Simulation summary

PET-MAD-S 1.6 (machine-learned potential) gives Ba2ZrTiO6 (Fm-3m) (+0.5% uniaxial strain along [001]) a volume of 13.8 Å³/atom.
DFT-LDA predicts that Cs2Al2Br3F3 (R3m) (on the lattice of Cs2Tl2Br3F3) has a calculated smallest direct gap of 2.365 eV.
PET-OMat-S (machine-learned potential) predicts that AlBP2 (P-4m2) has a volume of 16.0 Å³/atom.
HSE06@PBE predicts that B3 AgBr (+1.5% biaxial strain in the (001) plane, other dimensions held) has a calculated band gap of 2.44 eV. In experiments on unstrained AgBr (Fm-3m), the band gap is 2.5 eV (powder, UV-vis diffuse reflectance).
GGA-PBE gives ordered GaP₀.₂As₀.₈ (R3m, No. 160) a formation energy of -0.36 eV/atom.
HSE06@PBE gives InYCa₂Te₅ (P2₁, No. 4) a calculated smallest direct gap of 1.558 eV.
r²SCAN predicts that W2CSi (R-3m) has a volume of 12.6 Å³/atom.
PET-OMAD-S (machine-learned potential) predicts that CdHgSTe (R3m) (remark: without LO-TO splitting) has a highest zone-center phonon frequency of 256 cm-1.
rev-vdW-DF2 predicts that Al₂B₃N₄P (Cm, No. 8) has a shortest distance from B to its first shell of neighbours of 1.391 Å and a longest distance from B to its first shell of neighbours of 1.407 Å.
rev-vdW-DF2 gives SbGaSe₂Te (Cm, No. 8) a lattice constant a of 19.08 Å, a lattice constant b of 3.976 Å, a lattice constant c of 6.981 Å, a density of 6.027 g/cm³, a mean distance to the nearest neighbour of 2.743 Å and a β of the conventional cell of 96.78 °.
GGA-PBEsol gives AgCuIn (I4mm) (remark: without LO-TO splitting) a highest zone-center phonon frequency of 164 cm-1.
GGA-PBEsol gives NiIr₅Ta₂Ti₂ (P4mm, No. 99) a density of 16.57 g/cm³, a mean distance to the nearest neighbour of 2.643 Å, a lattice constant a of 3.232 Å, a lattice constant c of 14.18 Å and a mean distance from the Ir site to its first shell of neighbours of 2.843 Å.
GGA-PBEsol gives AlB6N4P3 (Cm) a volume of 8.6 Å³/atom.
HSE03 predicts that InN (F4̄3m, No. 216) (at 3 GPa) has a calculated band gap of 0.29 eV. Measurements on InN (zincblende, F-43m) at ambient pressure find a band gap of 0.61 eV (direct).
PBE+U predicts that Cr₂MgO₄ (Fd3̄m, No. 227) (remark: not the ground state) has a calculated band gap of 3.03 eV. In experiments on Cr2MgO4 (Fd-3m), the band gap is 3.47 eV (nanostructure, UV-vis absorbance).
GGA-PBEsol gives HfZnCu₂S₄ (I4̄, No. 82) a calculated smallest direct gap of 1.593 eV.